Simulation summary

Compound, Symmetry, Method, Atomic volume [Å³ per atom], lab value
B6 Mo2 V3, No. 65, DFT (r2SCAN), 9.2, -
α-PbO2-type zinc fluoride, -, DFT (r2SCAN), 11.3, ZnF2 (P42/mnm): volume = 11.55 Å³/atom (diffraction)
A15 Nb3Sn, Pm-3n, DFT (r2SCAN), 18.6, volume = 18.49 Å³/atom (diffraction)
Mg2 O3 V1, No. 12, r2SCAN+U, 9.6, -
Ti4C3Bi, R-3m, DFT (r2SCAN), 13.1, -
zircon-type LuVO4, I41/amd, DFT (r2SCAN), 12.8, "volume = 12.80 Å³/atom (298 K, diffraction)"
K2CaP2O6, C2/m, DFT (r2SCAN), 14.8, -
Ag3 F14 Zr2, No. 12, DFT (r2SCAN), 15.2, -
Rh1 Zn7, No. 225, DFT (r2SCAN), 13.7, -
Ba3 Hf2 O7, No. 139, DFT (r2SCAN), 15.8, -
Al2SbP, I-42d, r2SCAN+rVV10, 24.4, -
rock-salt cerium monotelluride, -, DFT (r2SCAN), 33.5, volume = 31.95 Å³/atom (diffraction)
C1 Cr2 La1 Si2, No. 123, DFT (r2SCAN), 15.0, -
Mn3 Na2 O7, No. 2, r2SCAN+U, 11.4, volume = 11.43 Å³/atom (diffraction)
Si6 Th5, No. 65, DFT (r2SCAN), 23.3, -
Pd1 Sn1 Zr1, No. 216, DFT (r2SCAN), 21.4, volume = 21.05 Å³/atom (diffraction)
cobalt(III) phosphate, No. 9, r2SCAN+U+rVV10, 14.8, -
O9 Sr2 V3, No. 9, r2SCAN+U, 13.2, -
Be2 Te3 Zn1, No. 44, DFT (r2SCAN), 24.5, -
Ba1 I1 S1, No. 12, r2SCAN+rVV10, 35.7, -
Al2 C1 Ta3, No. 213, DFT (r2SCAN), 14.7, -
Ag1 Co2 La2, No. 127, DFT (r2SCAN), 22.5, -
Ag1 F6 Sn1, No. 2, DFT (r2SCAN), 14.5, volume = 14.73 Å³/atom (diffraction)
As2Cl, C2/m, r2SCAN+rVV10, 25.8, -
Ga8 Ni3 Y3, No. 71, DFT-PBEsol, 16.6, -
Ti3SbN, Pm-3m, DFT (r2SCAN), 14.8, -
Cu2GaS3, Cc, DFT (r2SCAN), 18.2, -
Al1 Gd2 Ni2, No. 71, DFT (r2SCAN), 18.9, -
Al3 Co1 Hf2, No. 194, DFT (r2SCAN), 16.1, -
CsLiSO3·2H2O, No. 8, DFT (r2SCAN), 12.7, volume = 12.84 Å³/atom (diffraction)
Ba2H3Br, P-3m1, DFT (r2SCAN), 21.9, volume = 21.56 Å³/atom (diffraction)
NiO, Fm-3m, r2SCAN+U, 9.2, volume = 9.08 Å³/atom (diffraction)